Calculations on Ni1 S1 (space group Fm-3m) with DFT-PBE yield a density of electronic states g(E) within roughly 0.2 eV on either side of the Fermi level of 0.649 states/eV per atom and a Fermi velocity averaged over the Fermi surface of 6.956 10⁵ m/s. Calculations on Ge1 Mg6 Si1 Sn1 (space group Imm2) with DFT-PBE yield a volume per atom of 23 A^3/atom. With optB86b-vdW, we obtain for a substitutional Cd impurity at the Ag site (CdAg) in Ag1 Cu1 Ga2 Se4 (space group I-4) (1/4 substitution) (remark: doubtful: it includes the strain energy of another functional's geometry) a substitutional energy of 0.1 eV. Calculations on a freestanding sheet of Ge1 Sb2 Se2 Te2 (space group R3m) (1-layer) with optB88-vdW (remark: doubtful) yield an electron affinity χ of 4.9 eV. With DFT-PBE, we obtain for the (10-10) surface of Li4SrP2 (space group R-3m) (6.1 Å film) (remark: doubtful: it includes the strain energy of another functional's geometry) a surface energy σ of 1.0 J/m^2. With DFT-PBE, we obtain for the (010) face of Al4 As1 P2 Sb1 (space group Cm) (4.1 Å thick layer) a mean nearest-neighbour (NN) spacing of 2.370 Å, a distance between the top and bottom atomic planes of the slab of 3.220 Å and a shortest interatomic contact of 2.306 Å. With HSE06@PBE, we obtain for chalcopyrite LiInTe2 (space group I-42d) a calculated direct band gap of 2.060 eV. In the lab, it shows a band gap of 1.5 eV (tetragonal, direct). With DFT-PBE, we obtain for the (100) face of orthorhombic MgGeN2 (space group Pna2_1) (8.2 Å thick layer) an ionisation energy of 4.8 eV. Calculations on C2 Nb1 Ta1 (space group R-3m) with DFT-PBE yield a density of electronic states g(E) within roughly 0.2 eV on either side of the Fermi level of 0.341 states/eV per atom and a Fermi velocity averaged over the Fermi surface of 7.331 10⁵ m/s. With DFT-PBE, we obtain for Al1 Ga1 In2 P4 (space group P-42m) a direction-averaged hole mass mh (harmonic mean) of 0.201 m_e and an In3GaP4–Al3GaP4 mixing energy (P-43m endmembers as reference) of 9.609 meV per atom. Calculations on the (101) surface of RhPb2 (space group I4/mcm) (11.0 Å film) with DFT-r2SCAN yield a vacuum work function of 4.0 eV. Calculations on Bi1 Sb1 Se2 Te1 (space group R3m) with optB88-vdW yield a calculated Eg of 0.4 eV. Experiment gives Bi1 Sb1 Se2 Te1 (alloy, R-3m) a band gap of 0.16 eV (300 K, onset of infrared transmittance). Calculations on Ge1 Sb2 Se1 Te3 (space group R3m) with rev-vdW-DF2 yield a unit-cell parameter a of 4.223 Å, a lattice parameter c of 40.69 Å, a ρ_calc of 6.166 g/cm^3, a mean nearest-neighbour (NN) spacing of 2.955 Å and a mean layer spacing of 13.56 Å. Calculations on the (100) face of Ag2 Ge1 S3 (space group Cmc2_1) (11.7 Å thick layer) with LAK yield an ionisation energy of 5.9 eV. Calculations on Mg1 Te2 Zn1 (space group Pmn2_1) with DFT-PBE yield a unit-cell parameter a of 4.461 Å, a b of 7.806 Å, a lattice parameter c of 7.307 Å, a ρ_calc of 4.501 g/cm^3, a mean nearest-neighbour (NN) spacing of 2.708 Å and a shortest interatomic contact of 2.675 Å. Calculations on C3 Pb1 Si2 (space group P6_3mc) with HSE06+D3(BJ) yield a calculated largest spacing between adjacent energy levels near the Fermi level of 1.218 eV and a calculated energy separation between the highest filled and lowest empty states of 1.218 eV. Calculations on a neutral vacancy on the Bi sublattice (VBi) in As1 Au4 Bi2 P1 Sr4 (space group Imm2) (24-atom cell, μi = μi(pure element)) with DFT-PBEsol (remark: doubtful) yield an E_form of 1.3 eV. With DFT-PBE, we obtain for the (010) surface of IrPtSi2 (space group Pmc21) (6.1 Å film) a vacuum work function of 3.8 eV. Calculations on the (010) face of Si4 Ta1 Ti1 (space group Amm2) (3.5 Å thick layer) with r2SCAN+SOC (remark: doubtful: it includes the strain energy of another functional's geometry) yield a surface energy σ of 2.1 J/m^2. With DFT-PBE, we obtain for As1 Mg6 Sb3 (space group Cm) (remark: doubtful: the cell and its end members may not have kept one structure) a Mg3Sb2–Mg3As2 mixing energy (P-3m1 endmembers as reference) of 14.38 meV per atom. With AM05, we obtain for a neutral vacancy on the Bi sublattice (VBi) (site 2 of 4) in Bi2 Se1 (space group P-3m1) (36-atom host supercell) (remark: doubtful) a density of electronic states g(E) within roughly 0.4 eV on either side of the Fermi level of 0.389 states/eV per atom. With MACE-MPA-0 (machine-learned potential), we obtain for the (100) face of Ca1 Pd2 Si2 (space group I4/mmm) (4.2 Å thick layer) a surface energy σ of 1.0 J/m^2. With DFT-r2SCAN, we obtain for As1 Co1 Li1 (space group P4/nmm) a volume per atom of 14 A^3/atom. With DFT-r2SCAN, we obtain for a substitutional In impurity at the Si site (InSi) (10-fold site) in Cu1 Ge2 Pd1 Si2 (space group R3m) (1/8 substitution) a substitutional energy of -0.5 eV. With DFT-PBEsol, we obtain for the (11-20) surface of InGaPSb (space group R3m) (4.2 Å film) an ionisation energy of 5.2 eV. With DFT-PBEsol, we obtain for a substitutional N impurity at the O site (NO) (site 4 of 4) in O3 Si1 Zn1 (space group Imm2) (1/18 substitution) a net spin magnetisation per cell of 1 μ_B. With DFT-r2SCAN, we obtain for a freestanding sheet of Hf1 Te6 V1 Zr1 (space group Cm) (2-layer-thick film) a density of electronic states g(E) within roughly 0.2 eV on either side of the Fermi level of 0.358 states/eV per atom, a spin polarisation of the electronic states near the Fermi level of 48.59 % and a largest local spin magnetic moment μ_spin of 1.817 μ_B. With DFT-PBEsol, we obtain for the (010) face of Al2 Ni1 Zn1 Zr2 (space group C2/m) (5.7 Å thick layer) a mean nearest-neighbour (NN) spacing of 2.559 Å, a distance between the top and bottom atomic planes of the slab of 4.199 Å and a shortest interatomic contact of 2.317 Å. Calculations on C4 Hf3 Sn1 (space group P-43m) with DFT-HSE06 yield a calculated Eg of 1.5 eV. With DFT-HSE06, we obtain for Ce1 O3 Sr1 (space group P3m1) a calculated direct band gap of 3.710 eV. Calculations on In substituting for Sn in SnGe5 (space group P3m1) (1 in 4) with DFT (LDA) yield a density of electronic states g(E) within roughly 0.4 eV on either side of the Fermi level of 0.112 states/eV per atom. With DFT-PBE, we obtain for the (110) face of O2 Si1 (space group I-4) (18.8 Å thick layer) a surface energy σ of 1.6 J/m^2. When O2 Si1 (phase not stated) is measured, the mean surface energy is 0.287 J/m².